Computed values

| Compound | Space group | System | observed | Method | Remark | Result |
|---|---|---|---|---|---|---|
| rocksalt cadmium telluride | Fm-3m | - | - | r²SCAN | - | N(E) within ~0.2 eV of E_F 0.341 states/eV per atom; Fermi-surface average of v_F 5.074 10⁵ m/s |
| alpha-cesium chloride | Pm-3m | pressurized to 0.5 GPa | CsCl (Pm-3m): highest zone-centre phonon = 101 cm⁻¹ (film, far-infrared transmission) | PBEsol | without LO-TO splitting | highest phonon wavenumber at q = 0 (without LO–TO splitting) 101 cm⁻¹ |